Crystal, Space group, System, Theory, Calculated band gap [eV], observed
GaS, R-3m, +2% biaxial strain in the (10-10) plane, HSE06+D3, 2.57, "GaS (3-layer polytype, R-3m): band gap = 2.55 eV (film, room-temperature photoluminescence)"
AuCl3, P21/c, +1% biaxial strain in the (001) plane, r²SCAN+D3(BJ), 1.42, -
F2Xe, "I4/mmm, No. 139", -, HSE06+D3, 4.78, -
Ti3V2N4, C2/m, at 4 GPa, BLYP, 0.00, -
C10H18Br2N4Te2Sn, P-1, -, HSE06+D3(BJ), 3.75, -
tantalum tungsten nitride Ta2WN3, "P3, No. 143", biaxially strained by -4.5% in the (0001) plane, LDA, 0.00, -
intermetallic FeIr2Zn, "R-3m, No. 166", up-up-down-down magnetic structure, PBEsol, 0.00, -
cesium rhodium fluoride Cs3RhF6, "C2/m, No. 12", -, r²SCAN, 2.74, -
HgAlInS2Te2, C2, -, GLLB-SC, 1.58, -
Ag2Se2SiTe2Zn, "C2, No. 5", -, HSE06, 1.24, -
AuCaIn4IrSr, "P1, No. 1", "+2% (001) biaxial strain, out-of-plane dimension fixed", HSE12, 0.00, -
CdSnSTe, R3m, on the lattice of PbSnSTe, r²SCAN, 0.34, -
O8SSeTe2, "Cm, No. 8", -, GLLB-SC, 4.87, -
Li2Se2BiPS2, Pm, -, HSE06, 0.30, -
Ge3P4Pd, "I-42m, No. 121", lattice fixed to that of PdSi3P4, r²SCAN, 0.26, -
tin platinum sulfide SnPt4S10, "C2/m, No. 12", under 6 GPa, HSE06+D3(BJ), 0.59, -
Na2TaVS4, P-62m, -, HSE06, 0.72, -
intermetallic Ta5VPt2, "P-4m2, No. 115", (001)-layered antiferromagnetic order, TM, 0.00, -
tin mercury zinc telluride SnHg2ZnTe4, "R3m, No. 160", -, HSE06, 0.00, -
scandium bismuth oxide ScBiO3, "Cc, No. 9", -, HSE06, 3.76, -
Sn2Re2Se5Te3, P3m1, -, r²SCAN+rVV10, 0.00, -
intermetallic Rh4Zn3Sn, "I4/mmm, No. 139", -, r²SCAN, 0.00, -
Ag2GeSiTe4, "Ama2, No. 40", -, OFR2, 0.00, -
BrHMnO, "Cmc21, No. 36", -, HSE06, 3.81, -
mercury sulfide HgS, "R3m, No. 160", -, HSE06, 0.43, "HgS (hexagonal, P3121): band gap = 2.0 eV (300 K)"
CGe9Si2, "P3m1, No. 156", -, LAK, 0.00, -
Na2CdBr4, Cmmm, -, LDA, 3.02, -
C4H16Cl4FeN2, "P21/c, No. 14", under 2 GPa, HSE06+D3(BJ), 3.63, -
S5TeZr3, "P31m, No. 157", -, HSE06+D3(BJ), 1.33, -
intermetallic Pd4Ag3Al, "I4/mmm, No. 139", lattice fixed to that of Pd4Zn3Al, PBEsol, 0.00, -
SnB2ZrO6, R-3, -, r²SCAN0, 5.64, -
Al4SiO8, C2/m, -3.6% biaxial strain in the (001) plane, HSE06, 7.20, "unstrained Al4SiO8 (mullite, Pbam): band gap = 7.7 eV (single crystal, 2:1-mullite)"